Experimentally, Ba3Tb2P4S16 (Pbcn) has a volume of 24.74 Å³/atom (293 K, diffraction). At the HSE06 level, Ba3Tb2P4S16 in Pbcn shows a volume of 25.6 A^3/atom.
When In2O3 (Ia-3) is measured, the band gap is 2.75 eV (bixbyite, indirect). According to r2SCAN0, cubic In2O3 has a calculated electronic band gap of 3.82 eV.
According to HSE06, CdCl2-type NiI2 (with r2SCAN cell and atomic positions) (remark: on the structure from r²SCAN, of the electrons alone, at long wavelengths) has a RI of 2.28 and a birefringence Δn of 0.400.
Measurements on ZnSe (F-43m) find a zone-centre LO phonon of 250 cm⁻¹ (zincblende). At the r2SCAN level, zinc-blende ZnSe in F-43m shows a maximum phonon frequency at Γ with the non-analytical term correction of 250 1/cm and a LO(Γ) frequency of 250 1/cm.
At the r2SCANh level, rock-salt VN in Fm-3m, cubic shows a calculated Eg (direct) of 1.10 eV.
In the lab, Na2S2 (P63/mmc) shows a = 4.494, c = 10.228 Å (β, Li2O2 type, X-ray diffraction). At the BEEF-vdW level, β-Na2S2 shows a cell length a of 4.499 Å and a unit-cell edge length c of 10.366 Å.
At the HSE06, corrected for spin-orbit coupling level, orthorhombic KGaSnSe4 in I222, orthorhombic shows a formation energy of -0.82 eV atom⁻¹.
At the r2SCANh level, tetragonal CuFeSe2 in P-42m, tetragonal (with r2SCAN cell and atomic positions) shows a calculated electronic band gap of 1.42 eV.
At the AM05 level, NiTa2O6 in P42/mnm shows a longitudinal sound velocity of 6.07 km/s, a transverse sound velocity vt of 3.22 km/s and a TD of 468 K.
According to r2SCAN+rVV10, corrected for spin-orbit coupling, sillenite-type Bi12TiO20 has a formation energy of -1.39 eV atom⁻¹.
At the r2SCAN level, beta1-Ni3Si shows a volume of 10.4 A^3/atom.
According to MS2, spinel Co3O4 has an elastic stiffness coefficient c33 of 312 GPa, an elastic stiffness coefficient c44 of 109 GPa and an elastic stiffness coefficient c66 of 109 GPa.
In the lab, GaN (wurtzite, P63mc) shows a cohesive energy of 4.64 eV per atom. At the r2SCAN+rVV10 level, zinc-blende GaN in F-43m, cubic shows a cohesive energy E_coh of 4.62 eV atom⁻¹.
According to RPBE, beta-MgMoO4 in C2/m has a cell length a of 10.534 Å, a unit cell dimension b of 9.569 Å, a unit-cell edge length c of 7.164 Å and a lattice angle β of 105.91 degrees.
According to BEEF-vdW, chalcopyrite-type ZnSiP2 has a G_iso of 54.5 GPa, an isotropic modulus of elasticity E of 134 GPa, an isotropic transverse contraction ratio of 0.232, an elastic stiffness coefficient c11 of 134 GPa, an elastic stiffness coefficient c12 of 54.8 GPa and an elastic stiffness coefficient c13 of 60.2 GPa.
Measurements on Ti3Au (Pm-3n) find a volume of 16.54 Å³/atom (diffraction). According to optB86b-vdW, β-Ti3Au has a volume of 16.2 A^3/atom.